Simulation summary

Task: estimate the r²SCAN result for an orthorhombic TaMo(010) slab (Cmmm).
Answer: surface energy σ 2.94 J/m²

Q: What does r²SCAN give for monoclinic Sc₃Zr₂N₅ (C2/m) (along: 2 0 3)?
A: The theoretical tensile strength is 26.4 GPa and the critical tensile strain εc at peak stress is 14 %.

Q: What does HSE06 give for tetragonal AuIn₅Te₈ (P-42m)?
A: The calculated band gap Eg is 0.93 eV.
When AuIn5Te8 (alloy, P-42c) is measured, the band gap is 0.77 eV (UV-vis absorption).

Task: estimate the r²SCAN result for orthorhombic Mg₂AlTaN₄ (Pmn2₁).
Answer: volume per atom 12.3 Å³ per atom

Task: estimate the r²SCAN result for cubic Cu₂O (Fd-3m).
Answer: net magnetization 0.00 μ_B/atom

Q: What does HSE06 give for rhombohedral Cu₆V₂SeS₇ (R3m)?
A: The calculated band gap in the presence of spin-orbit coupling is 1.94 eV.

Task: estimate the r²SCAN+U result for a monoclinic Pb₂WO₅(11-1) slab (C2/m).
Answer: surface energy σ 0.28 J/m²

Q: What does r²SCAN+rVV10 give for cubic BiRhS (P2₁3) (temperature: 300)?
A: The c-axis κ_lat at 300 K from first-principles Boltzmann transport (r²SCAN) is 29.63 W/m·K.

Task: estimate the phonons alone in PBEsol, with the spins held in order, at 300 K result for MnCoGe (Pnma).
Answer: electron-phonon resistivity ρe-ph at T = 300 K 33.84 μΩ cm and phonon-limited electron mean free path at 300 K 10.0 nm

Task: estimate the r²SCAN result for hexagonal Ge₉O₃N₁₀ (P6₃).
Answer: volume per atom 12.8 Å³ per atom

Q: What does r²SCAN give for monoclinic CeHfO₄ (C2/c)?
A: The volume per atom is 12.8 Å³ per atom.

Q: What does r²SCAN's bands fitted to HSE06's (with spin-orbit coupling) give for hexagonal Na₂MgSi (P6₃/mmc) (temperature: 600, bands: hse06, carriers: holes, doping: 19)?
A: The HSE06+SOC band gap of the bands used is 0.36 eV.